## scheelite-type scandium vanadate [I41/a], neutral scandium-site vacancy (v_Sc), 24-atom cell
hybrid DFT (HSE06) results
theoretical widest gap near the Fermi level: 1.683 eV
theoretical gap between filled and empty levels: 0.447 eV
net spin moment of the cell: 3 μB
largest spin moment on one atom: 0.524 μB
measured: undoped ScVO4 (I41/amd): optical gap = 3.49 eV (77 K, lowest band of the luminescence excitation spectrum)